DFT results

Within r²SCAN+D3(BJ), a sheet of Sb2OSSe [C2/m] (number of layers: 1) is found to have a theoretical energy gap of 2.1 eV.
In4AlP3Sb2 [Imm2] was studied in GW (G₀W₀@r²SCAN), where its theoretical energy gap equals 0.7 eV.
Within r²SCAN+D3(BJ)-ATM, the (100) face of Zr6MoRh [I4/mmm] (thickness t = 4.6 Å) is found to have a theoretical energy gap of 0.0 eV.
BiSbGe2O7 [C2] was studied in SG4, where its theoretical energy gap equals 1.6 eV.
Within HSE06 hybrid DFT, K2TlPO4 [Imm2] is found to have a theoretical energy gap of 5.0 eV.
La3Ti2N6 [I4/mmm] was studied in HISS, where its theoretical energy gap equals 0.0 eV.
A (110) film of MgNi2Ga (roughly 8 Å in thickness, outermost Ga sites occupied by Al) was studied in HSE06 hybrid DFT, where its theoretical energy gap equals 0.0 eV.
Within WC, MgScPd6 [P4/mmm] is found to have a theoretical energy gap of 0.0 eV.
A sheet of InRhBr6 [C2] (2 layers) was studied in HSE06+D3, where its theoretical energy gap equals 3.2 eV.
Within DFT (PBEsol), the (101) surface of Mn2GeSe4 [I-42m] (15.2 Å film) (remark: not the ground state) is found to have a theoretical energy gap of 0.0 eV.
Within HSE12s+SOC, a (100) film of TiGeO4 (≈9-Å-thick layer, indices in the ordered crystal's lattice basis) is found to have a theoretical energy gap of 4.5 eV.
Within r²SCAN+D3(BJ), AgNCS [P2_1/m] is found to have a theoretical energy gap of 2.3 eV. In experiments on AgNCS (C2/c), the band gap is 3.4 eV (powder, nanostructure, diffuse reflectance).
The (110) surface of PdAsO4 [I41md] (6.9 Å film) was studied in r²SCAN+D3(BJ)-ATM, where its theoretical energy gap equals 0.0 eV.
Within HSE06 hybrid DFT, the (100) surface of Ti5Pd [Cmmm] (8.7 Å film) is found to have a theoretical energy gap of 0.0 eV.
Within rev-vdW-DF2, YI3 [R-3] is found to have a theoretical energy gap of 2.7 eV.
Within r2SCAN meta-GGA, Pd4MgAl3 [Im-3m] is found to have a theoretical energy gap of 0.0 eV.
Within QSGW, CaZrNb2O8 [I-4m2] is found to have a theoretical energy gap of 6.2 eV.
Within HSEsol+SOC, a (001) film of Ba3Pd3Cu (~15 Å thick, indexed on the ordered crystal's axes, outermost Pd replaced by Pt) is found to have a theoretical energy gap of 0.0 eV.
BaSr3Sn2O8 [Cm] was studied in HSE06 hybrid DFT, where its theoretical energy gap equals 4.5 eV.
Within WC, a (001) film of Co2Pt (about 11 Å thick, with Fe for the outermost Co) is found to have a theoretical energy gap of 0.0 eV.
The (100) face of RbHS [Cmcm] (thickness t = 7.3 Å) was studied in r2SCAN meta-GGA, where its theoretical energy gap equals 3.4 eV.
Within HISS, the (010) face of ordered ZnSe0.5Te0.5 [Cm] (thickness t = 6.2 Å) is found to have a theoretical energy gap of 2.9 eV. As measured, bulk ZnSe0.5Te0.5 (alloy, F-43m) has a band gap of 2.3 eV.
Within HISS+SOC, the (010) surface of GaAl2Sb3 [Cc] (6.5 Å film) is found to have a theoretical energy gap of 0.7 eV.
The (10-10) face of Ca2CdO3 [P-3m1] (thickness t = 5.9 Å) was studied in HSEsol, where its theoretical energy gap equals 2.8 eV.
The (110) face of TiV2Ru [F-43m] (thickness t = 8.5 Å) was studied in r²SCAN+SOC, where its theoretical energy gap equals 0.0 eV.
Within r2SCAN meta-GGA, the (110) face of Mg2YAg [F-43m] (thickness t = 9.9 Å) is found to have a theoretical energy gap of 0.0 eV.
InPd2SnBi [C2/m] was studied in DFT-LDA, where its theoretical energy gap equals 0.0 eV.
A (110) film of Ba5Mg4Ga (approximately 9 Å thick, {110} in cubic notation, with germanium replacing the outermost gallium) was studied in HSEsol, where its theoretical energy gap equals 0.0 eV.
Nb3WC4 [Fmm2] was studied in DFT (PBEsol), where its theoretical energy gap equals 0.0 eV.
Within HSE06 hybrid DFT, ordered ZnS0.75Se0.25 [Cm] is found to have a theoretical energy gap of 2.8 eV.
Within PBEsol+DMFT, the (10-10) face of Ti5Co7 [P-3m1] (thickness t = 8.2 Å) is found to have a theoretical energy gap of 0.0 eV.
The (11-20) face of MgCuAs [P3m1] (thickness t = 4.1 Å) was studied in HSE06 hybrid DFT, where its theoretical energy gap equals 1.3 eV.